Calculated properties

We ran SevenNet-l3i5 (machine-learned potential) on Sr2ZrSnO6 (space group Pmm2) and found that its shear modulus (Hill average) is 64.95 GPa, its Young's modulus (Hill average) is 167.8 GPa, its Poisson's ratio (Hill average) is 0.292, its longitudinal speed of sound in a polycrystal is 6.306 km/s, its transverse speed of sound in a polycrystal is 3.419 km/s and its elastic Debye temperature is 467.1 K.
When rhombohedral ZnSb2Te (space group No. 160) is calculated with PET-OMAD-S+D3(BJ) (machine-learned potential), the shear modulus (Hill average) is 22.43 GPa, the Young's modulus (Hill average) is 57.30 GPa, the elastic constant C11 is 69.89 GPa, the elastic constant C12 is 31.28 GPa, the elastic constant C13 is 25.71 GPa and the elastic constant C33 is 81.56 GPa.
When tetragonal Al8Ga4PtCoY2 (space group No. 139) is calculated with SevenNet-l3i5 (machine-learned potential), the shear modulus (Hill average) is 29.55 GPa, the Young's modulus (Hill average) is 79.96 GPa, the elastic constant C11 is 130.8 GPa, the elastic constant C12 is 72.05 GPa, the elastic constant C13 is 70.62 GPa and the elastic constant C33 is 127.5 GPa.
We ran SevenNet-l3i5 (machine-learned potential) on rhombohedral Zn2HgBe2Se5 (space group No. 160) and found that its shear modulus (Hill average) is 22.31 GPa, its Young's modulus (Hill average) is 58.89 GPa, its elastic constant C11 is 80.68 GPa, its elastic constant C12 is 36.88 GPa, its elastic constant C13 is 34.98 GPa and its elastic constant C33 is 123.7 GPa.
We ran PBEsol on orthorhombic Al3In2P4Sb (space group No. 44) (using the In2Al3As4Sb cell parameters) and found that its shear modulus (Hill average) is 34.56 GPa, its Young's modulus (Hill average) is 83.10 GPa, its Poisson's ratio (Hill average) is 0.203, its longitudinal speed of sound in a polycrystal is 5.122 km/s and its transverse speed of sound in a polycrystal is 3.128 km/s.
We ran EAM (force field) on hcp Al (space group P63/mmc) and found that its shear modulus (Hill average) is 31.61 GPa, its Young's modulus (Hill average) is 84.10 GPa, its energy relative to the Pm-3n structure is 16.65 meV/atom, its Poisson's ratio (Hill average) is 0.330, its longitudinal speed of sound in a polycrystal is 6.831 km/s and its transverse speed of sound in a polycrystal is 3.440 km/s. Measurements on Al (Fm-3m) find a shear modulus of 26 GPa (bulk), a Poisson's ratio of 0.35 (refined aluminium), a longitudinal speed of sound of 6300 m/s (mean value) and a transverse speed of sound of 3.04 km/s (polycrystal, 295 K). Measurements on Al (fcc, Fm-3m) find a Young's modulus of 68.9 GPa (298 K).
When AgCd6Sn (space group P4/mmm) is calculated with PET-MAD-S 1.6 (machine-learned potential), the shear modulus (Hill average) is 8.04 GPa, the Young's modulus (Hill average) is 23.03 GPa, the elastic constant C11 is 82.73 GPa, the elastic constant C12 is 45.30 GPa, the elastic constant C13 is 43.15 GPa and the elastic constant C33 is 81.87 GPa.
We ran PET-OMat-S (machine-learned potential) on trigonal MoTi3Si2 (space group No. 164) and found that its shear modulus (Hill average) is 61.45 GPa, its Young's modulus (Hill average) is 163.4 GPa, its elastic constant C11 is 253.8 GPa, its elastic constant C12 is 157.5 GPa, its elastic constant C13 is 63.17 GPa and its elastic constant C33 is 366.5 GPa.
When CsScTe2 (space group P63/mmc) (on the lattice of RbScTe2) is calculated with SevenNet-0 (machine-learned potential), the shear modulus (Hill average) is 13.86 GPa, the Young's modulus (Hill average) is 36.58 GPa, the elastic constant C11 is 45.43 GPa, the elastic constant C12 is 21.76 GPa, the elastic constant C13 is 28.09 GPa and the elastic constant C33 is 64.57 GPa.
When tetragonal Pt2Ti5Ta (space group No. 115) (using the TaTi5Fe2 cell parameters) is calculated with EAM (force field), the shear modulus (Hill average) is 39.00 GPa, the Young's modulus (Hill average) is 109.2 GPa, the elastic constant C11 is 320.8 GPa, the elastic constant C12 is 112.7 GPa, the elastic constant C13 is 110.0 GPa and the elastic constant C33 is 324.4 GPa.
When MgGa2Se4 (space group P-42m) is calculated with PET-OMat-S (machine-learned potential), the shear modulus (Hill average) is 20.34 GPa, the Young's modulus (Hill average) is 51.77 GPa, the elastic constant C11 is 58.84 GPa, the elastic constant C12 is 38.74 GPa, the elastic constant C13 is 24.29 GPa and the elastic constant C33 is 52.63 GPa.
We ran MACE-MPA-0 (machine-learned potential) on tetragonal ZnIr3Mn2 (space group No. 123) (remark: not the ground state) and found that its shear modulus (Hill average) is 86.99 GPa, its Young's modulus (Hill average) is 226.7 GPa, its elastic constant C11 is 331.8 GPa, its elastic constant C12 is 36.22 GPa, its elastic constant C13 is 193.3 GPa and its elastic constant C33 is 293.4 GPa.
When rhombohedral KGdSe2 (space group No. 166) is calculated with r2SCAN, the shear modulus (Hill average) is 25.10 GPa, the Young's modulus (Hill average) is 62.44 GPa, the elastic constant C11 is 82.57 GPa, the elastic constant C12 is 23.67 GPa, the elastic constant C13 is 23.38 GPa and the elastic constant C33 is 62.48 GPa.
We ran rev-vdW-DF2 on trigonal PoBiBr (space group No. 156) and found that its shear modulus (Hill average) is 13.18 GPa, its Young's modulus (Hill average) is 33.63 GPa, its elastic constant C11 is 50.72 GPa, its elastic constant C12 is 15.26 GPa and its elastic constant C13 is 16.54 GPa.
When trigonal V2LiNaS4 (space group No. 164) (using the NaLiTa2S4 cell parameters) is calculated with PBEsol, the shear modulus (Hill average) is 45.19 GPa, the Young's modulus (Hill average) is 107.7 GPa, the elastic constant C11 is 139.8 GPa, the elastic constant C12 is 32.54 GPa and the elastic constant C13 is 17.50 GPa.
When CsRbLi2SnO4 (space group P-1) is calculated with MACE-MPA-0+D3(BJ) (machine-learned potential), the shear modulus (Hill average) is 20.57 GPa, the Young's modulus (Hill average) is 52.31 GPa, the Poisson's ratio (Hill average) is 0.271, the longitudinal speed of sound in a polycrystal is 3.844 km/s, the transverse speed of sound in a polycrystal is 2.153 km/s and the elastic Debye temperature is 276.1 K.